DFT results

[HSE06+D3] CuTa2HS4 in Pmma: net magnetic moment μ = 0.0 Bohr magnetons per atom
[r2SCAN meta-GGA] CuSbTe2 in Pnma: net magnetic moment μ = 0.0 Bohr magnetons per atom
[SCAN] AlSnNbO6 in P42nm: net magnetic moment μ = 0.0 Bohr magnetons per atom
[r2SCAN+rVV10] TlSr6Ag3Te14 in P63/mcm: net magnetic moment μ = 0.0 Bohr magnetons per atom
[r2SCAN+rVV10] (OF2)(SF6) in P-1: net magnetic moment μ = 0.0 Bohr magnetons per atom
[r2SCAN+U] YTiO3 in P1: net magnetic moment μ = 0.0 Bohr magnetons per atom; vs expt.: YTiO3 (Pnma): saturation moment per atom 0.166 μB (single crystal)
[HSE06 hybrid DFT] InWO4 in C2/m: net magnetic moment μ = 0.0 Bohr magnetons per atom
[DFT (PBEsol)] Sc7Si12 in P6/m: net magnetic moment μ = 0.0 Bohr magnetons per atom
[r2SCAN+rVV10] LuMgPt2Bi2 in P-4m2: net magnetic moment μ = 0.0 Bohr magnetons per atom
[r2SCAN meta-GGA] Rb2WO3(TeO3) in P-43m: net magnetic moment μ = 0.0 Bohr magnetons per atom
[HSEsol] WAlAs in Fdd2: net magnetic moment μ = 0.0 Bohr magnetons per atom
[optB86b-vdW] Pd2Pt in Pnma: net magnetic moment μ = 0.0 Bohr magnetons per atom